Simulation summary

Formula  Space group  System  Functional  Remark  Result  measured
nickelous oxide (NiO)  P4/nmm  -  LDA (VWN)  -  DOS within ~0.4 eV of E_F 0.911 states/eV per atom  -
ordered Ta₀.₂₅Nb₀.₇₅S₂  P2/m  -  vdW-DF-C09  -  DOS within ~0.4 eV of E_F 0.484 states/eV per atom  -
Al₈TaTi₃  Imm2  under biaxial strain of +2% in the (010) plane, other dimensions fixed  vdW-DF-C09  -  DOS within ~0.4 eV of E_F 0.490 states/eV per atom  -
HfRe₂  P6₃/mmc  -  r2SCAN meta-GGA  -  DOS within ~0.4 eV of E_F 0.779 states/eV per atom  -
C₂NbSi  P3m1  -1.5% [1-100] uniaxial strain  AM05  -  DOS within ~0.4 eV of E_F 0.409 states/eV per atom  -
Al₈Cu₂PtRu  C222  biaxially strained by -0.75% in the (001) plane  GGA-PBE  -  DOS within ~0.4 eV of E_F 0.422 states/eV per atom  -
WRe2O9  P4/mmm  -  GGA-PBE  -  DOS within ~0.4 eV of E_F 0.158 states/eV per atom  -
Mo₂NbSe₈W  Pmm2  biaxially strained by +1.6% in the (010) plane  optB88-vdW  doubtful  DOS within ~0.4 eV of E_F 0.258 states/eV per atom  -
Ta2CN  P-6m2  -  GGA-PBEsol  -  DOS within ~0.4 eV of E_F 0.489 states/eV per atom; ΔE relative to the Imm2 ordered structure (62% unlike pairs) -5.074 meV atom⁻¹  -
AuCu₃O₈  Amm2  -  PBE+D3  -  DOS within ~0.4 eV of E_F 0.471 states/eV per atom  -
S₇SeTi₂W₂  Cm  -  rev-vdW-DF2  -  DOS within ~0.4 eV of E_F 0.513 states/eV per atom  -
ahrensite (iron(II) orthosilicate)  -  biaxially strained by +3% in the (001) plane  GGA-PBE  -  DOS within ~0.4 eV of E_F 0.449 states/eV per atom; spin polarization near E_F -99.86 %; max. atomic spin moment m_s 3.587 Bohr magnetons; avg. in-plane stress (+ = tension) 7.348 GPa  unstrained Fe2SiO4 (olivine, Pnma): ordered moment = 4.27 μB (for Fe, 40 K, neutron powder diffraction)
C₇NbTa₆  Immm  biaxially strained by +2% in the (010) plane  GGA-PBEsol  -  DOS within ~0.4 eV of E_F 0.333 states/eV per atom; strain-induced change in total energy 22.67 meV atom⁻¹; avg. in-plane stress (+ = tension) 15.55 GPa  -
MnFe2Ni3  C2/m  -1.5% biaxial strain in the (100) plane  DFT-LDA  -  DOS within ~0.4 eV of E_F 1.300 states/eV per atom; spin polarization near E_F 14.30 %; max. atomic spin moment m_s 2.121 Bohr magnetons  -
klockmannite cupric selenide  P6₃/mmc  input structure in space group P63/mmc  r2SCAN meta-GGA  -  DOS within ~0.4 eV of E_F 0.329 states/eV per atom  -
Mo₂N₃Ti  P-3m1  -  RPBE  -  DOS within ~0.4 eV of E_F 0.402 states/eV per atom  -